SevenNet-0 (machine-learned potential) run on Cu4GeHgZr4 in No. 65, under biaxial strain of -0.5% in the (010) plane finished: mean atomic volume = 17.3 Å3/atom
PET-OMat-S (machine-learned potential) run on Fe2Sn in Cmmm (remark: doubtful: it relaxed to a cell whose proportions differ from the given one's by over 8%) finished: mean atomic volume = 15.2 Å3/atom [experimental value: Fe2Sn (P63/mmc): volume = 13.45 Å³/atom (diffraction)]
PBE+U run on F4FeLi in No. 14 finished: mean atomic volume = 11.5 Å3/atom
GFN1-xTB (tight binding) run on GeSiSn2 in No. 25, under biaxial strain of +1.5% in the (001) plane finished: mean atomic volume = 27.9 Å3/atom
r2SCAN run on AgPt2Zn in No. 47, under biaxial strain of -2% in the (100) plane finished: mean atomic volume = 14.9 Å3/atom
r2SCAN run on Pd3As in I-4 finished: mean atomic volume = 15.4 Å3/atom
PET-MAD-S 1.6 (machine-learned potential) run on MoWN2 in P4/mmm, at 2.5 GPa finished: mean atomic volume = 10.1 Å3/atom
LDA run on alpha-PbO in P4/nmm finished: mean atomic volume = 18.9 Å3/atom [experimental value: volume = 19.83 Å³/atom (295 K, diffraction)]